At the DFT-PBE level, Bi2YAlO6 (P4/mmm) shows a mass density of 7.666 g cm⁻³, an average distance from each atom to its closest neighbor of 2.121 Å, a length of lattice vector a of 4.148 Å, a unit-cell parameter c of 7.929 Å and a mean bond length between the Y site and its 6 nearest neighbours of 2.115 Å.
According to DFT-PBEsol, ThCr2Si2-type LaCo2P2 (I4/mmm) has a length of lattice vector a of 3.731 Å, a unit-cell parameter c of 11.12 Å, a mass density of 6.841 g cm⁻³ and an average distance from each atom to its closest neighbor of 2.377 Å. When it is measured, a = 3.815, c = 11.04 Å.